BaMg5Ga2 in Immm, (010) surface plane, film thickness 12.2 Å
functional: HSE12
theoretical energy gap: 0.00 eV

ScGe2 in Cmcm
functional: HISS
theoretical energy gap: 0.00 eV
measured: band gap 0 eV (a metal, no gap)

CaPtAl in Pbcm, (010) surface plane, film thickness 3.8 Å
functional: PBEsol
theoretical energy gap: 0.00 eV

Ti3MoGa2 in Cmmm, (100) surface plane, film thickness 6.4 Å
functional: r²SCAN
theoretical energy gap: 0.00 eV